First-principles data

With HSE06, we obtain for Be2Zn3Se4Te (#160) a computed lowest direct band-gap energy E_dir of 2.512 eV.
With M06-SX, we obtain for chalcopyrite zinc tin nitride (-1% biaxial strain in the (001) plane) a computed electronic band gap of 1.60 eV.
Calculations on O1-nickel(IV) oxide (#164) (+0.75% uniaxial strain along [1-100]) with DSH yield a computed lowest direct band-gap energy E_dir of 2.759 eV.
Calculations on KMgVO4 (Cmcm) with PBEsol yield a wavenumber of the lowest-lying optical phonon at the Brillouin zone centre (negative if imaginary) of -105.4 cm-1, an average electronic part of the relative permittivity of 3.430 and a polarization-averaged long-wavelength refractive index of 1.852.
Calculations on Sc2TiGaC (P4/mmm) with PBEsol yield a compression modulus of 124 GPa.
With PBEsol, we obtain for Ag2ZnSn (#119) a computed electronic band gap of 0.00 eV.
Calculations on Ga2AlP3 (P3m1) with DSH yield a computed electronic band gap of 2.39 eV.
Calculations on ScAu4In (#65) with PBEsol yield a density of states N(E) averaged over approximately EF ± 0.2 eV of 0.339 states/eV per atom, an arithmetic mean of the Voigt and Reuss shear moduli of 39.27 GPa, a Hill-averaged Young's modulus of 107.5 GPa, a directionally averaged bare plasma frequency of 4.906 eV, a ρ0λ averaged over transport directions of 14.68 10⁻¹⁶ Ω m² and a Poisson's ratio (Hill) of 0.369.
Calculations on Na2MgZrSe4 (#10) (-0.5% biaxial strain in the (010) plane) with MACE-MPA-0 (machine-learned potential) yield a mean atomic volume of 23.5 Å3/atom.
With r2SCAN, we obtain for Ti2IrAg (#123) a wavenumber of the lowest-lying optical phonon at the Brillouin zone centre (negative if imaginary) of -81.47 cm-1.
Calculations on Ir2ZnAl (#123) with HSE06 yield a mean atomic volume of 13.4 Å3/atom.
With MS2, we obtain for ω-zirconium (#191) a density of states N(E) averaged over approximately EF ± 0.2 eV of 0.935 states/eV per atom and a mean Fermi velocity ⟨vF⟩ of 3.301 10⁵ m/s.
Calculations on Pb5SnS5Te (#156) (-1% biaxial strain in the (11-20) plane) with optB88-vdW yield a density of states N(E) averaged over approximately EF ± 0.4 eV of 0.058 states/eV per atom.
With r2SCAN, we obtain for ZrNbSn (I4/mmm) a density of states N(E) averaged over approximately EF ± 0.2 eV of 0.522 states/eV per atom.
Calculations on Cd2ZrO4 (Imma) with r2SCAN yield an εs of 17.5.
Calculations on Mo2Cr3Fe (R-3m) (at 12 GPa) with r2SCAN yield a mean atomic volume of 12.1 Å3/atom.
Calculations on 1T-PdSe2 (P-3m1) (at 4 GPa) with rVV10 (remark: without LO-TO splitting) yield an ω_max(Γ) of 215 cm-1. When PdSe2 (orthorhombic puckered pentagonal layered, Pbca) at ambient pressure is measured, the highest zone-centre phonon is 271.5 cm⁻¹ (300 K, Raman).
With r2SCANh, we obtain for boron nitride (#187) (-3% uniaxial strain along [1-100]) a computed electronic band gap of 5.63 eV. Experiment gives unstrained BN (P-6m2) an optical gap of 6.04 eV (deep-UV cryogenic micro-photoluminescence of the exciton).
Calculations on TaRhCu2 (#139) with HSE06 yield a computed electronic band gap of 0.00 eV.
Calculations on BeHg2STe2 (#156) with r2SCAN0 yield a computed lowest direct band-gap energy E_dir of 1.229 eV.
Calculations on La2AsTe (P4/mmm) with N12 yield a wavenumber of the lowest-lying optical phonon at the Brillouin zone centre (negative if imaginary) of 36.46 cm-1.
Calculations on Pb3Hf2TiO9 (#156) with M08-HX (remark: doubtful: the step to a band edge, which was taken from another method's bands, may not hold here) yield a computed electronic band gap of 7.14 eV.
With PBEsol, we obtain for Ba2CoAl (#160) (on the lattice of Ba2CoGa) a wavenumber of the lowest-lying optical phonon at the Brillouin zone centre (negative if imaginary) of 40.08 cm-1.
Calculations on Rb2ZnO2 (#139) with HSE06 yield a mass density of 3.763 g/cm³, a mean distance to the closest neighbouring atom of 2.177 Å, a cell length a of 4.170 Å, a cell parameter along the c axis of 13.62 Å and an average distance from the Rb site to its 5 nearest neighbors of 2.954 Å.
Calculations on ScGaAl2N4 (Pmm2) (+4.5% biaxial strain in the (001) plane, other dimensions held) with WC yield a computed electronic band gap of 2.53 eV.
Calculations on Ge2SiN4 (Fd-3m) (+2% biaxial strain in the (111) plane) with DD-RSH-CAM yield a computed electronic band gap of 3.30 eV.
With SevenNet-0 (machine-learned potential), we obtain for LaMnCo2 (R-3m) a heat of formation of -0.05 eV per atom.
Calculations on Cs2CaMgP2 (#115) with PET-MAD-S 1.6 (machine-learned potential) yield a second-order elastic constant C44 of 13.36 GPa, a Poisson's ratio (Hill) of 0.217, a speed of sound (longitudinal, polycrystalline) of 3.689 km/s, a transverse elastic wave velocity in the polycrystal of 2.217 km/s and an elastic-constant Debye temperature TD of 230.3 K.
Calculations on V2Pd (P4/nmm) (at 2 GPa) with optB86b-vdW yield a density of states N(E) averaged over approximately EF ± 0.2 eV of 0.903 states/eV per atom.
With r2SCAN, we obtain for chalcopyrite magnesium silicon diphosphide (#122) a cell length a of 5.713 Å, a cell parameter along the c axis of 10.18 Å, a mass density of 2.285 g/cm³, a mean distance to the closest neighbouring atom of 2.323 Å and an average distance from Si to its 4 nearest neighbors of 2.250 Å. In the lab, it shows a = 5.718 Å (chalcopyrite, 298 K) and a density of 2.3 g/cm³ (chalcopyrite, 298 K, X-ray).
With SCAN+rVV10, we obtain for magnesium metasilicate ilmenite a heat of formation of -3.10 eV per atom. In the lab, it shows a formation enthalpy of -1490 kJ/mol (ilmenite, 298 K).
Calculations on Pt2AuCu (P4/mmm) with LDA yield a density of states N(E) averaged over approximately EF ± 0.2 eV of 0.921 states/eV per atom and a mean Fermi velocity ⟨vF⟩ of 4.181 10⁵ m/s.